DFT results

According to GGA-PBE, AlInN₁₀Sc₈ (R-3m) has a calculated smallest direct gap of 1.172 eV. According to GGA-PBE, Ga2AlN3 (P-3m1) (at 8 GPa) has a calculated smallest direct gap of 2.647 eV. Measurements on Ga2AlN3 (alloy, P63mc) find a band gap of 4.09 eV (film, photoluminescence peak). At the GGA-PBEsol level, SrAgSF (P4/nmm) (-1.2% uniaxial strain along [001]) shows a calculated smallest direct gap of 1.223 eV. At the HSEsol level, InO₃Sc (P6₃/mmc) shows a calculated smallest direct gap of 3.838 eV.